compound, space group, system, expt., functional, volume per atom [A^3/atom]
Rb3CuZrS4, P2_1, -, -, r²SCAN, 31
HgBr, I4/mmm, -, volume = 30.00 Å³/atom (diffraction), r2SCAN+rVV10, 30
K2Cu3P2, R-3m, -, -, r²SCAN, 26
Cs2OsBrClF4, Fmm2, -, -, r2SCAN+rVV10, 23
Ba2SrTeO6, Fm-3m, -, -, HSE06, 16
Fe3NiAs4, Pm, -, -, r²SCAN, 14
UAlSi, P-6m2, -, -, r²SCAN, 20
LaPd2In, P6_3/mmc, -, "volume = 21.84 Å³/atom (293 K, diffraction)", r²SCAN, 22
Gd2O2(SeO4), I-42m, -, -, r²SCAN, 14
Na4CrO2F3, C2/m, -, -, r2SCAN+rVV10, 11
Ba3SrHfSb2Se3, R3m, -, -, HSE06, 34
KOsO3F3, R3, -, -, r2SCAN+rVV10, 14
Nd2ZnGa, Amm2, -, -, r²SCAN, 26
potassium hexafluorophosphate (KPF6), F-43m, -, KPF6 (Pa-3): volume = 14.32 Å³/atom (diffraction), PBE0, 17
CsAg3S2, P-3m1, -, CsAg3S2 (C2/m): volume = 24.09 Å³/atom (diffraction), r2SCAN+rVV10, 29
Cs2SnI2Br4, I4/mmm, -, -, r²SCAN, 40
LaPd3Au2, P6/mmm, -, -, r²SCAN, 19
ReS2Br8, C2/m, -, -, r2SCAN+rVV10, 30
Li10Tl2S7, R3m, -, -, r2SCAN+rVV10, 18
GdCo2Si2, I4/mmm, -, -, r²SCAN, 15
ThNiIn, P-62m, -, -, r²SCAN, 21
Fe4Cr2O9, Cm, -, -, r2SCAN+U, 10
Ca2ThI6, P-3m1, -, -, r2SCAN+rVV10, 38
FeCo3AlSi, Immm, -, -, r²SCAN, 11
potassium hexahydridosilicate (K2SiH6), Fm-3m, -, -, GGA-PBE, 14
double perovskite Ca2CrMoO6, -, -, -, r2SCAN+U, 11
Sr2NiRhO6, P2_1/c, -, -, r2SCAN+U, 12
Fe2OCl4, P-1, -, -, r2SCAN+U+rVV10, 25
Hg3CrO6, P-1, no spin, -, r2SCAN+rVV10, 15
NaAgCdSe2, P3m1, -, -, r²SCAN, 24
Zr2Co3Ga, R-3m, -, -, r²SCAN, 15
mercury(II) sulfide (HgS), Pa-3, -, HgS (F-43m): volume = 25.05 Å³/atom (diffraction), GGA-PBE, 24